WTe2, 2D form by SCAN => lowest zone-centre optic mode frequency (negative when imaginary) 122.3 cm⁻¹
Cu3NiRu in I4mm, tetragonal, -0.8% equibiaxial strain in (110) by LDA => computed energy gap 0.00 eV
KZn2Ga in F-43m by PBEsol => lowest zone-centre optic mode frequency (negative when imaginary) 73.06 cm⁻¹
Sr2RuHfO6 in P4/mmm, at 8 GPa by PBE (remark: doubtful) => DOS within ~0.2 eV of E_F 0.297 states/eV per atom, spin polarisation near the Fermi level -14.41 %, maximum local spin moment 1.275 μ_B
Zn2RbAsSe in I-4m2, tetragonal by PBEsol => theoretical density 4.393 g/cc, mean nearest-neighbour distance 2.564 Å, unit-cell parameter a 4.497 Å, c-axis length 13.84 Å, average distance from the Zn site to its 3 nearest neighbors 2.456 Å
B2NP in R3m, rhombohedral, +3% (0001) biaxial strain, out-of-plane dimension fixed by HSE06@PBE => computed lowest direct band-gap energy E_dir 2.052 eV
Ag2TaTi in P4/mmm, tetragonal by PBE => E_f 0.21 eV/atom
Ga3InSb2As2 in Amm2, orthorhombic by PET-OMat-S (machine-learned potential) => G_VRH 27.76 GPa, Hill-averaged Young's modulus 69.72 GPa
Co2RhIr in P2/m, monoclinic by MACE-MPA-0 (machine-learned potential) => lowest zone-centre optic mode frequency (negative when imaginary) -133.6 cm⁻¹
MoTaS2Se2 in P-6m2, hexagonal, +2.4% equibiaxial strain in (0001) by PBE+D3(BJ) => atomic volume 20.0 Å^3/atom
CuAu-ordered Ga2SbAs in P-4m2, tetragonal by r2SCAN (remark: without LO-TO splitting) => maximum zone-center phonon frequency (no LO-TO splitting) 245 cm⁻¹
TlPbClI2 in P4/mmm by PBE0 => computed lowest direct band-gap energy E_dir 2.406 eV
MgZnO2 in P3m1 by PBE0@PBE => computed lowest direct band-gap energy E_dir 4.334 eV [measured: MgZnO2 (alloy, P63mc): band gap 4.5 eV (film)]
NiCuAl2 in P4/mmm, +3% biaxial strain in the (001) plane by PBEsol => computed energy gap 0.00 eV
AlInO3 in C2/m, monoclinic, under 6 GPa by PBE => atomic volume 11.7 Å^3/atom
glaserite-type MgBaNa2P2O8 in P-3m1, trigonal by PBEsol => atomic volume 12.1 Å^3/atom [measured: MgBaNa2P2O8 (P-3): volume 12.17 Å³/atom (diffraction)]
PdCoW8Si2 in P422, tetragonal by SevenNet-0 (machine-learned potential) => compression modulus 262 GPa
ZrSiC2 in P3m1, trigonal by PBE => E_f -0.07 eV/atom
AlFeLa2O6 in P4/mmm, tetragonal, under 12 GPa by RPBE => DOS within ~0.2 eV of E_F 0.251 states/eV per atom, spin polarisation near the Fermi level -55.53 %, maximum local spin moment 2.105 μ_B
ferrite (Fe) by PBE => θ_D^el 477.6 K [measured: Debye temperature 457 K (calorimetric, from low-temperature heat capacity)]
GeSi3 in P3m1, trigonal, uniaxial [0001] strain of -1.6% by PBE (remark: without LO-TO splitting) => maximum zone-center phonon frequency (no LO-TO splitting) 484 cm⁻¹ [measured: Si0.75Ge0.25 (diamond-type random alloy, Fd-3m): highest zone-centre phonon 502 cm⁻¹ (film, 300 K, Raman scattering)]
Co3RuSi4 in R3, rhombohedral, +3% equibiaxial strain in (0001) by PBE => net magnetic moment μ 0.11 Bohr magnetons per atom
SnS, 2D form, strained +1.5% along both in-plane axes by PBE => electron affinity 3.16 eV
Sn2AlMn2In in P4mm, tetragonal, FM by PBEsol => net magnetic moment μ 0.93 Bohr magnetons per atom
CuSbTe2 in R3m, rhombohedral by PET-OMat-S (machine-learned potential) => E_f 0.07 eV/atom
Al3NPAs in P3m1, trigonal by PET-MAD-S 1.6 (machine-learned potential) => atomic volume 17.6 Å^3/atom
Au2CdSiS4 in I-42m, at 4 GPa by PBEsol => atomic volume 20.3 Å^3/atom
Pb5S3Te2 in I4/mmm, tetragonal by PET-MAD-S 1.6 (machine-learned potential) (remark: without LO-TO splitting) => maximum zone-center phonon frequency (no LO-TO splitting) 218 cm⁻¹
MgHF in F-43m, cubic by LDA => E_f -1.94 eV/atom
3C-SiC in F-43m, +3% biaxial strain in the (001) plane by Tersoff (force field) => atomic volume 10.7 Å^3/atom [measured: unstrained SiC (F-43m): volume 10.35 Å³/atom (diffraction)]
Al2SeS, 2D form by HSEsol => computed energy gap 2.77 eV
NbBiS2Se2, 2D form, strained +4.5% along both in-plane axes by PET-MAD-S 1.6+D3(BJ) (machine-learned potential) => energy relative to the unstrained structure 32.64 meV/atom, average in-plane stress σ_2D (+ tensile, − compressive) 2.378 N/m